According to r²SCAN, ZnBeTe2 (space group I-42d) has a K$_0$ of 54 GPa.

At the r²SCAN+rVV10 level, Mg(ClO4)2 (space group P21/c) shows a K$_0$ of 38 GPa.

According to r²SCAN, TlSbO4 (space group P21/c) has a K$_0$ of 152 GPa.

At the r²SCAN+rVV10 level, CdGaSbTe (space group Pca2$_1$, orthorhombic) shows a K$_0$ of 48 GPa.

Measurements on In2Se3 (P61) find a bulk modulus of 28.2 GPa (powder, synchrotron X-ray diffraction to 3 GPa). According to r²SCAN+rVV10, gamma-indium(III) selenide has a K$_0$ of 28 GPa.

At the r²SCAN level, Ag$_8$GeS$_6$ (space group Pna2$_1$, orthorhombic) shows a K$_0$ of 50 GPa.

At the r²SCAN+rVV10 level, KCu$_4$As$_2$ (space group R$\bar{3}$m, rhombohedral) shows a K$_0$ of 65 GPa.

At the r²SCAN level, PaRu$_2$ (space group Cmmm, orthorhombic) shows a K$_0$ of 193 GPa.

At the r²SCAN level, ZrTa$_2$N$_4$ (space group C2/m, monoclinic) shows a K$_0$ of 243 GPa.

According to r²SCAN+rVV10, ilmenite-type CuVO$_3$ (space group R$\bar{3}$, rhombohedral) has a K$_0$ of 178 GPa.

According to r²SCAN, Nb$_6$GeC$_3$ (space group P2$_1$/m, monoclinic) has a K$_0$ of 231 GPa.

At the r²SCAN+rVV10 level, GaAlS$_3$ (space group Cc, monoclinic) shows a K$_0$ of 41 GPa.

Experimentally, La3Te4 (I-43d) has a bulk modulus of 50 GPa (experimental value quoted in Table 1). At the PBEsol level, Th3P4-type La$_3$Te$_4$ shows a K$_0$ of 59 GPa.

At the r²SCAN+U level, Zn$_3$Al$_4$Cr$_2$O$_{12}$ (space group C2/m, monoclinic) shows a K$_0$ of 207 GPa.

At the r²SCAN+rVV10 level, magnesium indium telluride (space group I$\bar{4}$, tetragonal) shows a K$_0$ of 28 GPa.

According to r²SCAN, Sn$_3$WO$_6$ (space group R$\bar{3}$, rhombohedral) has a K$_0$ of 68 GPa.